Within HSEsol, Ag8In8AsTe7Se8 in C2, No. 5 is found to have an enthalpy of formation of -0.39 eV per atom.
Within r2SCAN+U, sarcopside-type iron(II) orthophosphate is found to have a B_0 of 98 GPa.
Within r2SCAN+rVV10, CsLi2PSe4 in I-42m, No. 121 is found to have an enthalpy of formation of -0.93 eV per atom.
Be in an interstitial position (Be_i) in HfNbC in Pmn21, No. 31 was studied in r2SCAN, where its binding energy (BE) of one additional Be atom equals -1.00 eV, its lattice volume expansion due to a single beryllium interstitial equals 4.5 Å³ and its change in total cell magnetisation on addition of one beryllium atom equals 0.00 μ_B.
HgBiAs in P3m1, No. 156 was studied in r2SCAN+rVV10, where its enthalpy of formation equals 0.05 eV per atom.
Pt3Ge2 in Cmcm was studied in PBEsol, where its B_0 equals 192 GPa.
Within r2SCAN, the (0001) face of FeCo6 in R-3, No. 148 is found to have a work function of 5.09 eV.
Within r2SCAN+rVV10, Ag5Cd8 in I-43m is found to have a shear modulus G of 45 GPa and a Young's modulus of 116 GPa.
The (001) face of Pt5PbSi in P4/mmm, No. 123 was studied in RPBE (remark: on the Pt side of (001), nearest to Pt), where its RPBE activation energy for O2 dissociation from the gas phase equals 0.03 eV.
Within r2SCAN+rVV10, rhombohedral C60 polymer (carbon) is found to have a volumetric mass density of 2.02 g/cm3, a decomposition energy ΔE_d (compound minus competing phases) of 436 meV per atom and an E_coh of 7.27 eV per atom. In experiments on C (diamond, Fd-3m), the cohesive energy is 7.4 eV per atom. In experiments on C (hex, P63/mmc), the density is 2.26 g/cm³.
BiInS3 in P21/m, No. 11 was studied in HSE06, where its calculated lowest direct bandgap equals 2.17 eV and its calculated electronic band gap E_g with SOC included equals 1.40 eV. In experiments on BiInS3 (Pnma), the band gap is 1.3 eV (film, 500 nm, optical absorption).
Within r2SCAN, a neutral Ca vacancy in Ca2Au6Ge3 in P-62m (Ca-rich) is found to have a formation enthalpy of 3.23 eV.